Simulation summary

| compound | symmetry | experiment | functional | remark | result |
|---|---|---|---|---|---|
| Hg2CdZnS4 | #6 | - | r2SCAN+rVV10 | - | enthalpy of formation -0.52 eV per atom |
| H2N–Si–CH2–Si(CH2)–OH surface dimer under +0.5% strain | - | - | GGA-PBE | - | steric and strain contribution to the energy 1.68 eV per dimer; ionization energy 3.29 eV |
| La5Sb3Br(10-10) slab | #193 | - | r2SCAN+rVV10 | - | surface energy per unit area 0.94 J m-2 |
| Ni4SnGe3 | P21/m | - | r²SCAN | - | net magnetization 0.00 μB/atom |
| post-perovskite NaZnF3 | #63 | NaZnF3 (Pnma): formation enthalpy = -1344 kJ/mol (powder, 298 K, solution calorimetry in nitric acid) | r²SCAN | - | enthalpy of formation -2.76 eV per atom |
| WS2 doped to 10^20.3 cm⁻³ with niobium and grown at 1100 °C with the anion chemical potential a fraction 0.9 of the way from the anion-poor to the anion-rich limit | - | - | VASP (PBEsol) | - | log10 of the hole concentration in cm⁻³ 20.30; thermodynamic supersaturation -0.503 eV |
| Ra2FeNbO6 | #139 | - | r²SCAN | - | theoretical smallest direct gap 1.86 eV |
| KZnP | #194 | - | HSE | - | theoretical energy band gap 1.76 eV |
| BaLaIr4(3 1 1) slab | #216 | - | GGA-PBE | - | surface energy per unit area 1.22 J m-2 |
| ZnIn2S4 | #11 | - | r2SCAN+rVV10 | - | signed distance to the hull of all other phases (positive above) 13 meV atom⁻¹ |
| Hg2PtCl7 | #2 | - | r2SCAN+rVV10 | - | signed distance to the hull of all other phases (positive above) 39 meV atom⁻¹ |
| LiZrTe2(0001) slab | #164 | - | r2SCAN+rVV10 | - | electron work function 2.49 eV |
| Mg3TeO6 | #146 | - | HSE | - | theoretical energy band gap 5.12 eV |
| CuBe2AlTe4 | #121 | - | r2SCAN+rVV10 | - | enthalpy of formation -0.41 eV per atom |
| Cs3Sc(AsO4)2 | #164 | - | r²SCAN | - | net magnetization 0.00 μB/atom |
| GaP with 32% GaAs, doped with 10^19.3 cm⁻³ Be, grown at 1000 °C with anion share 0.5 and 10^−1 bar of hydrogen, annealed at 550 °C | - | - | HSE (33% exact exchange) defect energies in mass action | in holes, at the solubility limit | log10 of the doping limit per cubic centimeter 19.66 |